Calculated properties

HfWSi₂C₄ in P3m1, no. 156 / OFR2 / calculated energy gap: 0.00 eV
LaNbO4 in I41/a, (101) surface, 9.7 Å film / hybrid DFT (HSE06) / calculated energy gap: 5.39 eV; vs measured: bulk LaNbO4 (monoclinic fergusonite, C2/c): band gap 4.35 eV (powder, UV-vis diffuse reflectance)